C6H4O2NCl (P-1): calculated and measured properties

Volume
- calculated, rVV10: 10.79 Å³/atom
- calculated, HSE06+D3: 11.2 Å³/atom
- calculated, PET-OMat-S+D3(BJ) (machine-learned potential): 11.03 Å³/atom
- calculated, r²SCAN+rVV10: 10.6 Å³/atom
- calculated, r²SCAN+D3(BJ): 10.79 Å³/atom
- measured: 11.01 Å³/atom (90 K, diffraction)
- measured: 11.04 Å³/atom (90 K, diffraction)